We ran r2SCAN+D3(BJ) on C<sub>20</sub>H<sub>46</sub>N<sub>2</sub>O<sub>2</sub>Zn<sub>2</sub> (space group P-1) (remark: doubtful: the cell isn't fully relaxed) and found that its directional harmonic mean hole mass ⟨1/m<sub>h</sub>*⟩⁻¹ is 2.662 m₀.
When Bi<sub>6</sub>TeO<sub>12</sub> (space group R-3) is calculated with r²SCAN, the directional harmonic mean hole mass ⟨1/m<sub>h</sub>*⟩⁻¹ is 1.313 m₀, the Hill-averaged shear modulus G<sub>H</sub> is 26.53 GPa, the Hill-averaged Young's modulus is 71.53 GPa, the C11 is 106.4 GPa and the C12 is 51.29 GPa.
We ran rSCAN on a sheet of BiOI (+2.25% biaxial strain in its plane) and found that its directional harmonic mean hole mass ⟨1/m<sub>h</sub>*⟩⁻¹ is 0.544 m₀, its strain energy is 9.667 meV atom⁻¹ and its mean in-plane 2D stress (positive = tensile) is 2.539 N/m.
When C<sub>7</sub>H<sub>7</sub>NO<sub>2</sub>Se<sub>4</sub> (space group P2<sub>1</sub>/c) is calculated with r2SCAN+D3(BJ), the directional harmonic mean hole mass ⟨1/m<sub>h</sub>*⟩⁻¹ is 2.628 m₀.
When ZnNi<sub>2</sub>Br<sub>6</sub> (space group P-31m) is calculated with HLE16 (remark: doubtful), the directional harmonic mean hole mass ⟨1/m<sub>h</sub>*⟩⁻¹ is 1.418 m₀.
We ran TASK on ICl<sub>3</sub> (space group P-1) and found that its directional harmonic mean hole mass ⟨1/m<sub>h</sub>*⟩⁻¹ is 2.503 m₀.
We ran GGA-PBEsol on A-La<sub>2</sub>O<sub>3</sub> (remark: doubtful) and found that its directional harmonic mean hole mass ⟨1/m<sub>h</sub>*⟩⁻¹ is 1.560 m₀.
We ran r²SCAN on post-perovskite CaPtO<sub>3</sub> (+1.5% shear strain between [100] and [010]) (remark: doubtful) and found that its directional harmonic mean hole mass ⟨1/m<sub>h</sub>*⟩⁻¹ is 1.999 m₀.
When C<sub>14</sub>H<sub>26</sub>NiO<sub>6</sub> (space group P-1) is calculated with r2SCAN+rVV10 (remark: doubtful), the directional harmonic mean hole mass ⟨1/m<sub>h</sub>*⟩⁻¹ is 6.279 m₀.
We ran vdW-DF2 on C<sub>15</sub>H<sub>15</sub>N<sub>3</sub>O<sub>2</sub> (space group P-1) (at 2 GPa) and found that its directional harmonic mean hole mass ⟨1/m<sub>h</sub>*⟩⁻¹ is 2.418 m₀.
We ran r²SCAN on baddeleyite-type TiO<sub>2</sub> (space group P2<sub>1</sub>/c) (+1% uniaxial strain along [010]) and found that its directional harmonic mean hole mass ⟨1/m<sub>h</sub>*⟩⁻¹ is 1.290 m₀, its strain energy is 0.849 meV atom⁻¹ and its applied uniaxial stress (σ > 0 for tension) is 3.015 GPa. Measurements on unstrained TiO2 (anatase, I41/amd) find a hole mass of 0.8 m_e.
When Li<sub>2</sub>Ta<sub>2</sub>SeTe<sub>3</sub> (space group P3m1) (at 4 GPa) is calculated with GGA-PBEsol, the directional harmonic mean hole mass ⟨1/m<sub>h</sub>*⟩⁻¹ is 0.780 m₀.
When InVO4 (space group Cmcm) (+3% biaxial strain in the (001) plane) is calculated with AM05, the directional harmonic mean hole mass ⟨1/m<sub>h</sub>*⟩⁻¹ is 2.031 m₀.
When LaScAl<sub>2</sub>O<sub>6</sub> (space group P4/mmm) is calculated with AM05, the directional harmonic mean hole mass ⟨1/m<sub>h</sub>*⟩⁻¹ is 0.763 m₀.
We ran GGA-PBEsol on BaCu<sub>2</sub>TiS<sub>4</sub> (space group I222) (at 1.5 GPa) and found that its directional harmonic mean hole mass ⟨1/m<sub>h</sub>*⟩⁻¹ is 0.336 m₀.
We ran HSE06+D3 on ScSeF (space group Pmmn) (remark: doubtful) and found that its directional harmonic mean hole mass ⟨1/m<sub>h</sub>*⟩⁻¹ is 0.459 m₀.
When tetragonal Sr2HFBr2 (space group P-4m2) is calculated with MS2 (remark: doubtful), the directional harmonic mean hole mass ⟨1/m<sub>h</sub>*⟩⁻¹ is 1.490 m₀.
We ran r2SCAN+D4 on BaSe<sub>2</sub>Te (space group P-42<sub>1</sub>m) and found that its directional harmonic mean hole mass ⟨1/m<sub>h</sub>*⟩⁻¹ is 1.129 m₀.
We ran TASK on Cd<sub>2</sub>HfZrN<sub>4</sub> (space group P2/m) (on the lattice of Mg2HfZrN4) (remark: doubtful) and found that its directional harmonic mean hole mass ⟨1/m<sub>h</sub>*⟩⁻¹ is 0.561 m₀.
When BaLa<sub>2</sub>MgS<sub>5</sub> (space group I4/mcm) (+2% uniaxial strain along [110], other dimensions held) is calculated with r²SCAN, the directional harmonic mean hole mass ⟨1/m<sub>h</sub>*⟩⁻¹ is 0.767 m₀, the strain energy is 3.034 meV atom⁻¹ and the applied uniaxial stress (σ > 0 for tension) is 2.005 GPa.
When MgHg<sub>2</sub>STe<sub>2</sub> (space group Cm) is calculated with HLE16 (remark: doubtful), the directional harmonic mean hole mass ⟨1/m<sub>h</sub>*⟩⁻¹ is 0.293 m₀.
When K<sub>2</sub>NaAg<sub>3</sub>C<sub>6</sub> (space group C2/m) is calculated with mBJ, the directional harmonic mean hole mass ⟨1/m<sub>h</sub>*⟩⁻¹ is 1.469 m₀.
When MnS (space group I-4m2) is calculated with GGA-PBEsol, the directional harmonic mean hole mass ⟨1/m<sub>h</sub>*⟩⁻¹ is 0.901 m₀, the Hill-averaged shear modulus G<sub>H</sub> is 13.99 GPa, the Hill-averaged Young's modulus is 38.81 GPa, the largest on-site spin moment is 3.851 μB, the ν<sub>H</sub> is 0.387 and the v<sub>L</sub> (polycrystal) is 4.502 km/s. Experiment gives MnS (Fm-3m) an ordered moment of 4.54 μB (for Mn, at 4.2 K, by neutron diffraction).
When Al<sub>6</sub>NP<sub>3</sub>As<sub>2</sub> (space group Pm) is calculated with MS0, the directional harmonic mean hole mass ⟨1/m<sub>h</sub>*⟩⁻¹ is 0.479 m₀.